Calculated properties

Within r2SCAN, B2 LiTl (wavelength: 532, thickness: 10) is found to have a b* (yellowness/blueness) of 1, a CIELAB chroma C*<sub>ab</sub> of 1, a solar absorptance of a flat surface of 8 %, a visible light transmission (VLT) at 10 nm film thickness of 37 %, a hyperbolic bandwidth of 0.00 eV and an absolute reflectance anisotropy between polarizations at 532 nm of 0 points.
Within the Bethe-Salpeter equation (on r2SCAN's bands, from HSE06's gap), Bi<sub>6</sub>MoO<sub>12</sub> [R-3] (gap: HSE06) is found to have a first optically allowed excitonic transition energy (using the HSE06 bandgap) of 2.76 eV.
KSn<sub>2</sub>SbTe<sub>4</sub> [R-3m] was studied in r2SCAN+rVV10, where its min. optical phonon freq. equals 39 cm-1 and its highest phonon frequency at Γ with the non-analytical term correction equals 163 cm-1.
SrMgH<sub>4</sub> [Cmc2<sub>1</sub>] was studied in r2SCAN, where its V/N equals 12.4 Å³ per atom.
Within r2SCAN+rVV10, Zn<sub>3</sub>PICl<sub>2</sub> [Pm] is found to have a ρ<sub>calc</sub> of 3.97 g/cc, an E<sub>hull</sub> (compound itself excluded from the hull) of 10 meV atom⁻¹ and a cohesive energy E<sub>c</sub> of 2.65 eV/atom.
Within PBEsol, CaZn<sub>5</sub> [P6/mmm] is found to have a logarithmic average phonon frequency ω<sub>log</sub> of 12.7 meV, a clean-limit London penetration depth of 38 nm, a clean-limit coherence length of 2588 nm and a λ × mean-squared phonon energy of 94 meV².
ScNb4C5 [I4/m] was studied in r2SCAN, where its spin polarization of the current (negative for minority spin) equals 0.0 %, its smallest unscreened plasma frequency for any polarisation direction equals 4.63 eV, its maximum plasma frequency over all directions equals 5.83 eV, its average product of resistivity and electron mean free path (ρ × λ) equals 12.6 10⁻¹⁶ Ω m², its resistivity–mean free path product along the most favorable axis equals 9.9 10⁻¹⁶ Ω m² and its resistivity–mean free path product along the least favorable axis equals 14.5 10⁻¹⁶ Ω m².
Within HSE06, BaGaSnH [P3m1] is found to have a calculated bandgap energy of 0.88 eV.
Na4BaP2 [R-3m] was studied in r2SCAN+rVV10, where its ρ<sub>calc</sub> equals 2.77 g/cc, its E<sub>hull</sub> (compound itself excluded from the hull) equals 19 meV atom⁻¹ and its cohesive energy E<sub>c</sub> equals 2.65 eV/atom.
Within r2SCAN, Li<sub>2</sub>PtSn [F-43m] is found to have a solar absorptance of a flat surface of 22 %, a −ε<sub>1</sub>/ε<sub>2</sub> at 633 nm of 4.20, a R at 633 nm of 88 %, a visible light transmission (VLT) at 10 nm film thickness of 67 %, an absolute reflectance anisotropy between polarizations at 633 nm of 0 points and an E<sub>p</sub>,mid/E<sub>p</sub>,max of the three principal plasma energies of 1.
Within r2SCAN, CsCo<sub>2</sub>TaSe<sub>6</sub> [P-31m] is found to have a formation energy from the elements of -0.71 eV/atom.
Within r2SCAN+rVV10, La<sub>3</sub>TiSb<sub>5</sub> [P6<sub>3</sub>/mcm] is found to have a plasma frequency along the direction where it is highest of 4.53 eV and a maximum-to-median ratio of the three principal plasma frequencies of 2.3.
Within PBE, SrSn<sub>3</sub>Sb<sub>4</sub> [Pm-3m] is found to have a ρ<sub>calc</sub> of 6.07 g/cc, an E<sub>hull</sub> (compound itself excluded from the hull) of 194 meV atom⁻¹, a cohesive energy E<sub>c</sub> of 2.83 eV/atom and a Fermi-level density of states of 0.78 per eV per atom.
Nowotny–Juza lithium zinc phosphide was studied in r2SCAN, where its ε<sub>inf</sub> equals 8.74.
vacancy-ordered double perovskite cesium zirconium chloride was studied in r2SCAN, where its V/N equals 32.2 Å³ per atom. Experiment gives it a volume of 31.50 Å³/atom (diffraction).
CsSn<sub>2</sub>Br<sub>5</sub> [Ima2] was studied in r2SCAN+rVV10, where its net magnetization equals 0.00 μB/atom.